formula; space group; method; total magnetic moment per atom [μB per atom]; experiment
Sc5Al2Si; Cmcm; PBE; 0.00; -
Tl2SrV4O12; P4/mmm, tetragonal; r²SCAN+rVV10; 0.00; -
PbC6Cl2; R-3m; r²SCAN+rVV10; 0.00; -
kermesite (antimony oxysulfide); -; PBE; 0.00; -
B2C2N; R-3m; r²SCAN; 0.00; -
spinel cadmium selenochromite; Fd-3m, cubic; PBE; 0.86; saturation moment per atom = 0.8571 μB (powder, SQUID magnetometry at low temperature)
HfReBN; Cmcm, orthorhombic; PBE; 0.00; -
Mn3Cr2O8; C2/m, monoclinic; r²SCAN; 0.04; -